Calculated properties

Crystal	Symmetry	System	Functional	Remark	Result	experiment
F5 Fe1 Pb1 Rb1	#74	-	PBE+U	-	E_f -2.63 eV atom⁻¹	-
CoSe2	Pa-3	on the lattice of CoTe2	PBEsol	-	spin polarization near the Fermi level 22.08 %; maximum spin magnetic moment on a single atom 1.040 μB	-
Ga3 In1 N6 Sc2	#6	-	PET-OMat-S (machine-learned potential)	without LO-TO splitting	highest optical phonon frequency at Γ 617 cm⁻¹	-
ordered SnS1.5Se0.5	#44	+0.75% biaxial strain in the (001) plane	HSE06@PBE	-	theoretical energy gap 1.50 eV	-
Al2 B2 N3 Sb1	#156	at 15 GPa	PBEsol	-	DOS near EF (about ±0.2 eV) 0.153 states/eV per atom	-
γ-indium monoselenide	-	-	r2SCAN+D3(BJ)-ATM	-	volume per atom 29.8 Å^3/atom	-
w-indium nitride	-	+3% biaxial strain in the (10-10) plane	PBEsol	without LO-TO splitting	highest optical phonon frequency at Γ 533 cm⁻¹	InN (F-43m): highest zone-centre phonon 457 cm⁻¹ (film, Raman scattering)
Cs4 F12 Mn3 Sr1	#166	-	r2SCAN	-	total magnetic moment per atom 0.25 μ_B/atom	-
AlCd2InO5	P63/mmc	-	r2SCAN	-	effective mass of electrons 0.18 m_0	-
Bi2 Ge1 Sb2 Te7	#156	-	LAK	-	effective mass of electrons 0.08 m_0	-
Hf1 Sn1 Te4	#82	-	PBEsol	-	theoretical energy gap 0.25 eV	-
MgO (magnesium oxide)	#194	-	PBEsol	-	density 1.868 g/cm³; mean NN distance 1.894 Å; lattice parameter a 3.280 Å; lattice parameter c 7.689 Å; minimum Mg–neighbor distance d_min 1.894 Å	MgO (periclase, Fm-3m): density 3.6 g/cm³ (298 K)
Co1 O3 Rb3	#14	-	PBE+U	-	E_f -1.48 eV atom⁻¹	-
L10 NiFe	P4/mmm	+0.5% uniaxial strain along [100]	optB88-vdW	-	volume per atom 11.2 Å^3/atom	unstrained NiFe (P4/mmm): volume 11.49 Å³/atom (diffraction)
SnSi13	R3	-	GFN1-xTB (tight binding)	-	bulk modulus B 85 GPa	-
Hf3PtSi4	Pm	on the lattice of Ti3PtSi4	PBEsol	-	DOS near EF (about ±0.2 eV) 0.397 states/eV per atom	-